DFT results

YAlO3 (space group R-3c, rhombohedral); DFT (PBEsol); lowest optical phonon at the zone centre (negative if imaginary): 12.66 cm⁻¹; mean electronic relative permittivity: 4.278; long-wavelength refractive index (mean over directions): 2.068; birefringence (extraordinary less ordinary index): -0.046; vs measured: YAlO3 (Pnma): refractive index = 1.95 (298 K, Ce-activated), size of the birefringence = 0.017 (single crystal, at 589 nm); YAlO3 (orthorhombic distorted perovskite (Pbnm), Pnma): electronic permittivity = 3.625 (single crystal, along b, 300 K, spectroscopic ellipsometry)
KSbSe2 (space group P2/c), -4.5% biaxial strain in the (100) plane, other dimensions held; DFT (PBE); lowest optical phonon at the zone centre (negative if imaginary): 22.01 cm⁻¹
GeGa2Te4 (space group I-4m2); DFT (PBEsol); lowest optical phonon at the zone centre (negative if imaginary): -40.03 cm⁻¹
YScInN3 (space group P3m1, trigonal), strained +3% in shear between [11-20] and [1-100]; DFT (PBE); lowest optical phonon at the zone centre (negative if imaginary): 93.75 cm⁻¹; mean electronic relative permittivity: 9.367; long-wavelength refractive index (mean over directions): 3.061
cassiterite (SnO2), strained +1.2% in shear between [001] and [100]; DFT (LDA); lowest optical phonon at the zone centre (negative if imaginary): 99.97 cm⁻¹
wurtzite GaAs, at the lattice parameters of AlAs; DFT (PBEsol); lowest optical phonon at the zone centre (negative if imaginary): 54.12 cm⁻¹
ordered Ga0.75Al0.25P (space group Amm2, orthorhombic), ε_biax = +0.75% in the (001) plane; DFT (PBEsol); lowest optical phonon at the zone centre (negative if imaginary): 73.63 cm⁻¹; mean electronic relative permittivity: 10.10; long-wavelength refractive index (mean over directions): 3.178
HgZn2Se3 (space group Immm, orthorhombic); MACE-MPA-0 (machine-learned potential); lowest optical phonon at the zone centre (negative if imaginary): -66.88 cm⁻¹
CsKNiF6 (space group F-43m, cubic), at the lattice parameters of CsRbNiF6; MACE-MPA-0 (machine-learned potential); lowest optical phonon at the zone centre (negative if imaginary): 30.33 cm⁻¹
HfTi6C2N5 (space group R3m, rhombohedral); MACE-MPA-0 (machine-learned potential); lowest optical phonon at the zone centre (negative if imaginary): 82.19 cm⁻¹
LaYO3 (space group P3m1), at 5 GPa; DFT (PBEsol); lowest optical phonon at the zone centre (negative if imaginary): 127.2 cm⁻¹; mean electronic relative permittivity: 4.762
SnSi7Ge8 (space group Pm); PET-OMat-S (machine-learned potential); lowest optical phonon at the zone centre (negative if imaginary): 42.58 cm⁻¹
1T-PtSe2 (space group P-3m1, trigonal), ε_biax = -1.2% in the (0001) plane; vdW-DF-C09; lowest optical phonon at the zone centre (negative if imaginary): 166.5 cm⁻¹
Fe2Co3Pt (space group Cmmm, orthorhombic); EAM (force field); lowest optical phonon at the zone centre (negative if imaginary): 67.23 cm⁻¹
ZrTa2 (space group I4/mmm, tetragonal), -3% axial strain in the [001] direction; EAM (force field); lowest optical phonon at the zone centre (negative if imaginary): 127.4 cm⁻¹
Hf3Ge3Si6N16 (space group P1, triclinic); PET-OMat-S+D3(BJ) (machine-learned potential); lowest optical phonon at the zone centre (negative if imaginary): 81.33 cm⁻¹
ordered AlP0.5As0.25Sb0.25 (space group Pmm2, orthorhombic), +1.5% axial strain in the [100] direction; DFT (PBE); lowest optical phonon at the zone centre (negative if imaginary): 72.57 cm⁻¹
PbSnSbH (space group Amm2, orthorhombic); DFT (LDA); lowest optical phonon at the zone centre (negative if imaginary): -27.45 cm⁻¹
Nb3Mo (space group Fm-3m, cubic); MACE-MPA-0 (machine-learned potential); lowest optical phonon at the zone centre (negative if imaginary): 174.6 cm⁻¹
MoTe2, two-dimensional structure; PET-OMat-S (machine-learned potential); lowest optical phonon at the zone centre (negative if imaginary): 114.8 cm⁻¹
MnCoAlSi (space group F-43m); PET-OMat-S (machine-learned potential); lowest optical phonon at the zone centre (negative if imaginary): 240.0 cm⁻¹
Ni2Cu3Al3 (space group P-6m2, hexagonal); MACE-MPA-0 (machine-learned potential); lowest optical phonon at the zone centre (negative if imaginary): 29.79 cm⁻¹
NaAg3S2 (space group Fd-3m, cubic); DFT (LDA); lowest optical phonon at the zone centre (negative if imaginary): -27.30 cm⁻¹; birefringence (extraordinary less ordinary index): 0.000
ordered HgS0.5Se0.5 (space group P3m1, trigonal), +2.4% biaxial strain in (0001), no Poisson relaxation; MACE-MPA-0 (machine-learned potential); lowest optical phonon at the zone centre (negative if imaginary): 25.55 cm⁻¹
ordered Al2.5In1.5PSb2Bi (space group Cm, monoclinic); PET-OMat-S (machine-learned potential); lowest optical phonon at the zone centre (negative if imaginary): 23.73 cm⁻¹
D022 MoAl3; DFT (PBE); lowest optical phonon at the zone centre (negative if imaginary): 192.1 cm⁻¹
1T-NbSe2 (space group P-3m1); PBE+D3(BJ); lowest optical phonon at the zone centre (negative if imaginary): 150.9 cm⁻¹
cuprite Cu2O, +3% [111] uniaxial strain, lateral dimensions fixed; PBE+U; lowest optical phonon at the zone centre (negative if imaginary): 59.93 cm⁻¹
Ga2CO (space group P-6m2); DFT (PBE); lowest optical phonon at the zone centre (negative if imaginary): -100.8 cm⁻¹
alpha′-Ag3In; SevenNet-0 (machine-learned potential); lowest optical phonon at the zone centre (negative if imaginary): 73.04 cm⁻¹
TiW (space group Cmmm, orthorhombic), strained +1.2% in shear between [010] and [100]; PET-MAD-S 1.6 (machine-learned potential); lowest optical phonon at the zone centre (negative if imaginary): 142.6 cm⁻¹
NaCl-type ScSe, +1.6% axial strain in the [111] direction; MACE-MPA-0 (machine-learned potential); lowest optical phonon at the zone centre (negative if imaginary): 190.2 cm⁻¹